Calculated properties

InGa4Al3Sb8 in R3m | r2SCAN meta-GGA | average volume per atom 30 A^3/atom
Li2AgSn in F-43m | r2SCAN meta-GGA (remark: doubtful: it includes the strain energy of another functional's geometry) | E_form -0.4 eV/atom
Rb4CrS4 in P-43m | optB88-vdW | magnetic moment 0.2 μB/atom
MoW3S2Se6, sheet, +2% biaxial strain in its plane | DFT (PBE) (remark: doubtful) | E_vac − E_CBM 4.0 eV
Ti4SSe6Te in P3m1, on the lattice of Hf4SSe6Te | rev-vdW-DF2 (remark: doubtful) | electronic DOS in a window of about ±0.4 eV centered on the Fermi energy 0.371 states/eV per atom
Na2Au4CdS4 in Ibam | vdW-DF-cx | mh* (harmonic average over directions) 0.945 m_0
BaB6 (barium hexaboride) in Pm-3m | PBE+D3(BJ) | average volume per atom 11 A^3/atom; vs experimental value: volume 11.11 Å³/atom (diffraction)
Th3Ge2 in P4/mbm, -1.5% biaxial strain in the (001) plane | DFT (PBEsol) | average volume per atom 25 A^3/atom; vs experimental value: unstrained Th3Ge2 (P4/mbm): volume 26.51 Å³/atom (diffraction)
Sr2RuNbO6 in C2/m | DFT (PBEsol) | electronic DOS in a window of about ±0.2 eV centered on the Fermi energy 0.332 states/eV per atom | spin polarisation near the Fermi level -71.56 % | maximum local spin moment 0.751 μB
CdZnO2 in Cm, +2% biaxial strain in the (001) plane, other dimensions held | DFT (PBEsol) | mean nearest-neighbour distance 2.051 Å | min. Zn–1NN distance 1.976 Å | largest Zn–ligand distance in the first coordination shell 2.039 Å
3C-elemental silver | r2SCAN meta-GGA | average volume per atom 17 A^3/atom; vs experimental value: volume 17.06 Å³/atom (diffraction)
CdHgI4 in P-4m2 | PET-OMat-S+D3(BJ) (machine-learned potential) | incompressibility 14 GPa